V-Cr-Ti compound V2CrTi in P4/mmm; DFT-r2SCAN; elastic constant C13 140.2 GPa; elastic constant C33 261.9 GPa; elastic constant C44 17.67 GPa; Hill-averaged Poisson ratio 0.412; speed of sound (longitudinal, polycrystalline) 6.043 km/s; v_t (polycrystal) 2.334 km/s
Hf3TiO8 in Pmmm, at 1.5 GPa; DFT-r2SCAN; V/N 10 Å3/atom
C5H12Cl2N4OZn in P-1, external pressure of 3 GPa; mTASK; theoretical E_g (direct) 5.810 eV
Cu2CdSnTe4 (copper cadmium tin telluride) in Aem2; r2SCAN+SOC; V/N 30 Å3/atom
Mg2AsP7 in P1, uniaxial strain ∥ [001]: -3%; DFT-HSE06; V/N 20 Å3/atom
Mg4VO5 (magnesium vanadium oxide) in I4/m, parallel spin alignment; DFT-r2SCAN; theoretical band gap 1.4 eV
Cs2TaOBr5 in I4mm; DFT (LDA); m_e* 0.86 m₀
MoSe2 (molybdenum(IV) selenide) in C2/m, +2.25% (100) biaxial strain; DFT (LDA); strain energy E_s 11.27 meV per atom; mean biaxial stress (tension positive) 3.964 GPa
Cd2HgZnTe4 (cadmium mercury zinc telluride) in Pm; DFT-PBEsol; E_form -0.3 eV per atom
K2PbBr6 (potassium lead bromide) in I4/m; DFT-HSE06; m_e* 0.50 m₀
SrSnTi2O6 (strontium tin titanium oxide) in R3, external pressure of 4 GPa; WC (remark: doubtful); m_e* 3.39 m₀
Mo-Pt-Ni compound MoPt4Ni3 in I4/mmm, external pressure of 6 GPa; EAM (force field); V/N 13 Å3/atom
Ge8SiC7 in P3m1; DFT (LDA) (remark: doubtful: it includes the strain energy of another functional's geometry); E_form 0.8 eV per atom
Cs4RbKAs2 (cesium rubidium potassium arsenide) in P-6m2; TPSS (remark: doubtful: the gap is so narrow that the bands may be crossed or inverted); theoretical E_g (direct) 0.316 eV
WTaSi4C6 in P3m1; vdW-DF2; density of states within about 0.4 eV of the Fermi energy 0.308 states/eV per atom
Ca2Co2SiN in Immm; DFT-r2SCAN; unit-cell edge length a 3.731 Å; b-axis lattice constant 6.020 Å; lattice parameter c 8.801 Å; mass per unit volume 4.034 g/cm^3; average nearest-neighbor distance ⟨d_NN⟩ 2.078 Å; minimum distance from Si to its nearest neighbors 2.254 Å
LiAlS2 (lithium aluminum disulfide) in R-3m; DD-r2SCANH+SOC; theoretical band gap 3.7 eV
Cs2Rb2KCuSb2 in R-3m; DFT-HSE06; E_form -0.4 eV per atom
gamma-Cu3Sn; DFT (LDA); V/N 13 Å3/atom; vs expt.: Cu3Sn (Cmcm): volume 14.29 Å³/atom (293 K, diffraction)
Cs2Cu2ZrTe4 (cesium copper zirconium telluride) in C2; PET-OMAD-S (machine-learned potential); E_form -0.6 eV per atom
Co3AgSn3 in Cm; DFT-PBEsol; E_form 0.1 eV per atom
Ta-Ti-W-Mo compound TaTiWMo5 in I4mm; DFT-HSE06; E_form -0.1 eV per atom
CdPbSeTe in P4/nmm; HSE12s; theoretical E_g (direct) 1.544 eV
Be6CdHgSe8 (beryllium cadmium mercury selenide) in F-43m; r2SCAN-L (remark: doubtful: it includes the strain energy of another functional's geometry); E_form -0.7 eV per atom
TiInCl6 in R-3; DFT-r2SCAN; min. optical phonon freq. at Γ (imag. as negative) 85.81 cm-1
C8H6N2S6 in P21/c, at 0.5 GPa; HSE06+D3(BJ); m_e* 0.66 m₀
Mg-Y-Ag compound Mg3Y4Ag in P4/mmm; DFT-r2SCAN; density of states within about 0.2 eV of the Fermi energy 0.931 states/eV per atom
monoclinic Cu2SiS3 in Cc, external pressure of 5 GPa; DFT-HSE06; m_e* 0.45 m₀
beta-cristobalite silicon(IV) oxide in Fd-3m, under uniaxial strain of +4.5% in the [111] direction, other dimensions fixed; DFT-PBEsol; theoretical E_g (direct) 5.050 eV; vs expt.: unstrained SiO2 (P42/mnm): optical gap 8.75 eV (single crystal, 290 K, optical absorption threshold)
PbCd3SeTe3 in R3m; DFT-HSE06; theoretical band gap 1.7 eV
Ta-Pt compound Ta4Pt5 in I4/mmm; PET-OMat-S (machine-learned potential); B_0 229 GPa
Hf3Co2Ru2Si5 (hafnium cobalt ruthenium silicide) in Pmm2; MACE-MPA-0 (machine-learned potential); E_form -0.6 eV per atom